| crystal | space group | case | method | remark | cell volume per atom [A^3/atom] | observed |
|---|---|---|---|---|---|---|
| Al$_7$P$_2$As$_5$ | R3m | - | PET-OMat-S (machine-learned potential) | - | 22.7 | - |
| W$_2$Co$_3$Ni$_3$ | Pmmm | - | PET-OMat-S (machine-learned potential) | - | 11.8 | - |
| SnSiC2 | P3m1 | -1% uniaxial strain along [0001] | PET-MAD-S 1.6+D3(BJ) (machine-learned potential) | - | 13.0 | - |
| KLaZr$_2$Se$_6$ | P4/mmm | at 4.5 gigapascals | r2SCAN | - | 26.7 | - |
| Ag$_6$STeCl$_2$ | C2 | - | PET-MAD-S 1.6 (machine-learned potential) | doubtful: it relaxed to a cell whose proportions differ from the given one's by over 8% | 23.5 | - |
| RhPt$_2$ | P$\bar{3}$m1 | - | PBE | - | 15.1 | - |
| HfTiNb$_2$N$_4$ | P2/m | - | PET-OMat-S (machine-learned potential) | - | 10.9 | - |
| chalcopyrite CuInSe$_2$ | - | - | PET-OMat-S (machine-learned potential) | - | 25.4 | volume = 24.29 Å³/atom (diffraction) |
| HfV4Si3 | I4/mcm | - | rev-vdW-DF2 | - | 14.0 | - |
| ordered Al$_{0.75}$In$_{0.25}$ | Pm$\bar{3}$m | - | r2SCAN | - | 18.4 | - |
| PbTi2SnO6 | P4mm | - | PET-OMAD-S (machine-learned potential) | - | 12.8 | - |
| Ru$_3$Co$_2$Al$_5$ | P2/m | uniaxial [100] strain of +1.5% | SevenNet-0 (machine-learned potential) | - | 13.0 | - |
| Al2AsSb | R3m | - | PBEsol+D3(BJ) | - | 25.6 | - |
| Sr$_2$HfMnO$_6$ | P4/mmm | uniaxial [001] strain of -2% | PET-OMat-S (machine-learned potential) | not the ground state | 12.9 | - |
| ordered Si$_{0.5}$Ge$_{0.5}$ | Imm2 | +1% isotropic strain within the (010) plane | GFN1-xTB (tight binding) | - | 23.5 | - |
| TiPtSi$_2$ | P2$_1$/m | - | PET-MAD-S 1.6 (machine-learned potential) | doubtful: it relaxed to a cell whose proportions differ from the given one's by over 8% | 16.2 | - |
| ordered GeSe$_{0.4}$Te$_{0.6}$ | R$\bar{3}$m | - | PET-OMat-S (machine-learned potential) | - | 25.3 | - |
| TiSi2TaC4 | P3m1 | -0.8% biaxial strain in the (11-20) plane | PET-OMAD-S (machine-learned potential) | - | 11.8 | - |
| V$_2$CO | R$\bar{3}$m | - | PBEsol | - | 9.1 | - |
| ordered Ge$_{0.5}$Si$_{0.5}$Sb | R3m | - | rev-vdW-DF2 | - | 32.5 | - |
| NbZr$_2$W$_3$N$_6$ | P3m1 | - | r2SCAN | - | 10.8 | - |
| GaAs | - | - | PET-OMat-S (machine-learned potential) | - | 23.8 | volume = 22.59 Å³/atom (diffraction) |
| TiV$_2$W$_3$N$_6$ | Imm2 | uniaxial [001] strain of -1.5% | PBE | - | 9.6 | - |
| marcasite-type RuSb$_2$ | Pnnm | - | r2SCAN | - | 21.5 | volume = 21.05 Å³/atom (diffraction) |